| Crystal | Space group | System | Theory | Remark | Result | experiment |
|---|---|---|---|---|---|---|
| wurtzite MgS | P63mc | - | PBE | - | mass density 2.029 g cm⁻³; mean nearest-neighbour distance 2.464 Å; unit cell dimension a 4.053 Å; c 6.488 Å; average nearest-neighbor distance at the 4-coordinate Mg site 2.466 Å | MgS (cubic, Fm-3m): density 2.68 g/cm³ (298 K) |
| Ga2Sb2Se3Te3 | C2/m, No. 12 | - | PBEsol | - | mass density 6.208 g cm⁻³; mean nearest-neighbour distance 2.718 Å; unit cell dimension a 19.82 Å; length of lattice vector b 3.948 Å; c 6.871 Å; β (conventional cell) 93.65 ° | - |
| ZrWO5 | P1, No. 1 | - | PBE | - | mass density 5.753 g cm⁻³; mean nearest-neighbour distance 1.880 Å; unit cell dimension a 5.559 Å; length of lattice vector b 7.908 Å; c 8.010 Å | - |
| filled skutterudite LaFe4P12 | - | +1.5% biaxial strain in the (001) plane | PBEsol | - | mass density 5.134 g cm⁻³; mean nearest-neighbour distance 2.277 Å; shortest La–X distance (X in the first shell) 2.962 Å; d_max from La to its first coordination shell 3.378 Å; ε_⊥ (normal to the (001) plane) -0.674 % | unstrained LaFe4P12 (Im-3): density 5.08 g/cm³ (X-ray density, X-ray diffraction) |
| bridgmanite (magnesium metasilicate) | - | - | LDA | - | mass density 4.169 g cm⁻³; mean nearest-neighbour distance 1.826 Å; unit cell dimension a 4.909 Å; length of lattice vector b 6.863 Å; c 4.748 Å; min. NN distance for Mg 2.001 Å | density 4.108 g/cm³ (orthorhombic perovskite), a = 4.932, b = 6.899, c = 4.775 Å (diffraction, on the paper's own axes) |
| RuNiTi2 | P4/mmm, No. 123 | - | PBE | - | mass density 7.512 g cm⁻³; mean nearest-neighbour distance 2.631 Å; unit cell dimension a 3.077 Å; c 5.967 Å; average nearest-neighbor distance at the 14-coordinate Ti site 2.813 Å | - |
| Y2Al3BN6 | P3m1, No. 156 | - | PBE | - | mass density 3.974 g cm⁻³; mean nearest-neighbour distance 1.869 Å; unit cell dimension a 3.278 Å; c 15.87 Å; average nearest-neighbor distance at the 4-coordinate Y site 2.174 Å | - |
| ScGa2N3 | P3m1, No. 156 | - | PBE | - | mass density 4.924 g cm⁻³; mean nearest-neighbour distance 2.000 Å; unit cell dimension a 3.311 Å; c 16.09 Å; average nearest-neighbor distance at the 4-coordinate Sc site 2.070 Å | - |
| SbNbCl8 | C2/m | - | PBE+D3(BJ) | - | mass density 3.112 g cm⁻³; mean nearest-neighbour distance 2.413 Å; unit cell dimension a 11.22 Å; length of lattice vector b 5.073 Å; c 10.49 Å; β (conventional cell) 117.1 ° | - |
| yttrium hexaboride | Pm-3m, No. 221 | - | PBE | - | mass density 3.711 g cm⁻³; mean nearest-neighbour distance 1.827 Å; unit cell dimension a 4.098 Å; average nearest-neighbor distance at the 24-coordinate Y site 3.010 Å | density 3.72 g/cm³ (288 K), a = 4.07 Å (D2_1 (CaB6 type)) |
| potassium hexabromoselenate(IV) | Fm-3m, No. 225 | +1% biaxial strain in the (001) plane | PBEsol | - | mass density 3.780 g cm⁻³; mean nearest-neighbour distance 2.809 Å; shortest Se–X distance (X in the first shell) 2.563 Å; d_max from Se to its first coordination shell 2.568 Å; ε_⊥ (normal to the (001) plane) -1.105 % | - |
| Hf2VN3 | P-3m1, No. 164 | - | PBE | doubtful | mass density 11.55 g cm⁻³; mean nearest-neighbour distance 2.191 Å; unit cell dimension a 3.157 Å; c 7.497 Å; average nearest-neighbor distance at the 6-coordinate V site 2.157 Å | - |